LiAgTa2Se6 (R3); r2SCAN; atomic volume: 23 Å3/atom
Zn2TiPbO6 (R3); PBE0+SOC; atomic volume: 11 Å3/atom
ZrAs2O6F2 (P-3m1); rVV10; atomic volume: 15 Å3/atom
Lu₂BiPO₈ (C2); SevenNet-0 (machine-learned potential); atomic volume: 12 Å3/atom
HgBi₂F₈ (C2/m); r2SCAN+SOC; atomic volume: 16 Å3/atom
Au₂ZrCl₆ (P-3m1); SCAN; atomic volume: 34 Å3/atom
Zr5Ru3 (P4/mmm), -2.25% uniaxial strain along [110]; r2SCAN+SOC; atomic volume: 18 Å3/atom
In₂SnSb (R3m); PBEsol; atomic volume: 28 Å3/atom
Ga4NP2As (Pm); r2SCANh; atomic volume: 18 Å3/atom
SrLaPd₂ (P4/mmm); PBEsol; atomic volume: 24 Å3/atom
xenon (Xe) (P6₃/mmc), P = 3 GPa; rVV10; atomic volume: 43 Å3/atom
GaAl2As2Sb (I-4m2), at 3 GPa; PBEsol; atomic volume: 24 Å3/atom
PdAuNi₂Sn₈ (I4/mmm); r2SCAN; atomic volume: 22 Å3/atom
Ta₅W₄ (P-3m1); r2SCAN; atomic volume: 17 Å3/atom
P2S3 (P-1); r2SCAN+D3(BJ); atomic volume: 23 Å3/atom
arsenopyrite-type iridium pernitride, biaxially strained by -2.4% in the (010) plane; HISS; atomic volume: 9 Å3/atom
ScBiAl2O6 (R3); SG4; atomic volume: 10 Å3/atom
Be4ZrTi (Immm), +1% biaxial strain in the (001) plane; HISS; atomic volume: 13 Å3/atom
CsYHgBr₆ (P312); LDA (remark: doubtful: it relaxed to a cell whose proportions differ from the given one's by over 8%); atomic volume: 36 Å3/atom
Ba3SrO4 (Cmmm); MACE-MPA-0 (machine-learned potential); atomic volume: 21 Å3/atom
HgCd₂Se₃ (Cc); Stillinger-Weber (force field); atomic volume: 28 Å3/atom
Cu (Fm-3m), +2% uniaxial strain along [001]; MEAM (force field); atomic volume: 12 Å3/atom [lab value: unstrained Cu (Fm-3m): volume = 11.49 Å³/atom (180 K, diffraction)]
zinc hexafluorotitanate (ZnTiF₆) (R-3); optB88-vdW; atomic volume: 13 Å3/atom
LuIr (P6₃/mmc), uniaxial strain ∥ [0001]: -2.4%; MACE-MPA-0 (machine-learned potential) (remark: doubtful: it relaxed to a cell whose proportions differ from the given one's by over 8%); atomic volume: 22 Å3/atom [lab value: unstrained LuIr (Pm-3m): volume = 18.46 Å³/atom (diffraction)]
ordered Sr₁.₅Ca₀.₅NCl (R-3m); r2SCAN; atomic volume: 22 Å3/atom
BaMgSbF (P4/nmm); PET-OMAD-S (machine-learned potential); atomic volume: 25 Å3/atom
ordered Na₂Se₀.₂₅S₀.₇₅ (Pm-3m); PET-OMat-S (machine-learned potential); atomic volume: 24 Å3/atom
Au₆Ag (P4/mmm); LDA; atomic volume: 18 Å3/atom
HfTaMo₂C₄ (Cmmm); SevenNet-l3i5 (machine-learned potential); atomic volume: 11 Å3/atom
CaHg₃F₈ (Pm-3m); PET-MAD-S 1.6 (machine-learned potential); atomic volume: 14 Å3/atom
HfRhCuAl (F-43m); PBEsol; atomic volume: 15 Å3/atom
AgTlSe2 (R-3m); PBEsol+D3(BJ); atomic volume: 22 Å3/atom [lab value: AgTlSe2 (P-31m): volume = 28.01 Å³/atom (diffraction)]